Calculated properties

| formula | symmetry | case | method | C33 [GPa] | C44 [GPa] | Poisson's ratio (Hill) | isotropic aggregate VP [km/s] | speed of sound (shear waves, polycrystal) [km/s] | elastic Debye temperature θD [K] | experimental value |
|---|---|---|---|---|---|---|---|---|---|---|
| Cs3ClBr2 | P-3m1 | - | DFT-PBEsol | 17.56 | 10.00 | 0.304 | 2.395 | 1.271 | 119.3 | - |
| Ti6RuRh | I4/mmm | at the lattice parameters of Zr6RuRh | DFT-HSE06 | 85.50 | 31.26 | 0.172 | 4.476 | 2.817 | 339.7 | - |
| KLuO2 | P63/mmc | at 10 GPa | DFT-HSE06 | 214.6 | 54.29 | 0.270 | 5.605 | 3.144 | 430.8 | - |
| LuAsO3 | R3m | - | DFT-PBEsol | 74.12 | 20.36 | 0.360 | 4.311 | 2.014 | 265.8 | - |
| LiNaSO4 | I-4 | - | DFT-PBEsol | 47.11 | 14.88 | 0.344 | 5.077 | 2.474 | 346.9 | - |
| CoPd5Si3 | I-4m2 | - | DFT-r2SCAN | 293.1 | 49.59 | 0.351 | 5.536 | 2.651 | 362.6 | - |
| ordered Cs0.5Rb0.5MgSb0.5P0.5 | P-3m1 | - | DFT-PBEsol | 28.71 | 11.88 | 0.238 | 3.647 | 2.139 | 217.0 | - |
| KNi2Se2 | I4/mmm | at the lattice parameters of KNi2S2 | DFT-PBEsol | 86.78 | 38.59 | 0.344 | 4.491 | 2.192 | 284.1 | unstrained KNi2Se2 (ThCr2Si2-type tetragonal, I4/mmm): Debye temperature = 211 K (powder, calorimetric, specific heat) |